Simulation summary

* NbC, (110) film, about 13 Å thick, with Ti for the outermost Nb: PBEsol DOS near E_F (about ±0.2 eV) 0.396 states/eV per atom
* orthorhombic Fe₃Co [Cmmm], (010) surface, 6.0 Å film: PBE nearest-neighbor distance averaged over all atoms 2.433 Å, z_max − z_min of the slab's atomic positions 4.051 Å, minimum interatomic distance 2.385 Å
* Sn3GeSe8 [P-3m1], sheet, 2 layers: PBE+D3(BJ) (remark: doubtful: the gap is so narrow that the bands may be inverted) CBM effective mass 0.33 m_e
* trigonal In₂PSb [P3m1], neutral P vacancy, 36-atom cell, from the pure elements: LDA (remark: doubtful: it includes the strain energy of another functional's geometry) defect formation energy 2.17 eV
* orthorhombic Ti₂HfCN₂ [Immm], under -0.8% of biaxial strain in the (100) plane (on the ordered crystal's own axes): r²SCAN DOS near E_F (about ±0.4 eV) 0.307 states/eV per atom
* Cd2HgSeTe2 [Imm2], (010) surface, 4.6 Å film: r²SCAN (remark: doubtful: it includes the strain energy of another functional's geometry) E_surf 0.20 J m⁻²
* rhombohedral Al₂AsSb [R3m]: revTPSS (remark: doubtful: it includes the strain energy of another functional's geometry) formation enthalpy -0.22 eV atom⁻¹
* monoclinic ZnSnO₃ [C2/m], (001) surface, 5.9 Å film: r²SCAN E_surf 0.83 J m⁻²
* tetragonal AgCdSb₃ [I4mm], 2D sheet, 3 layers: rVV10 cleavage energy E_cl 0.56 J m⁻²
* cubic In₄P₃N [P-43m]: PBE ω_max(Γ) of the simulation cell 406.3 cm-1, formation energy referenced to the F-43m phases of InP and InN 94.59 meV atom⁻¹
* monoclinic Sn₂Pt₂S₃Se₅ [Pm]: HSE06@PBE calculated bandgap 0.86 eV
* perovskite YTiO3 [Pnma]: MACE-MPA-0 (machine-learned potential) V/N 11.7 Å^3/atom [experimental value: volume = 11.47 Å³/atom (127 K, diffraction)]
* trigonal Ni₂Cu [P-3m1], (11-20) surface, 3.8 Å film: PBE E_surf 2.00 J m⁻²
* rhombohedral Mg₂SSe [R3m]: HSE06@PBE calculated bandgap 3.55 eV
* trigonal Cd₃ZnTe₄ [P3m1], neutral Cd on the Zn site, 32-atom cell: HSE06@PBE calculated maximum gap around the Fermi energy 1.334 eV, calculated occupied-unoccupied gap 1.334 eV
* orthorhombic MgHf₂O₅ [Cmcm], (001) surface, 10.4 Å film: PBE (remark: doubtful: it includes the strain energy of another functional's geometry) E_surf 1.74 J m⁻²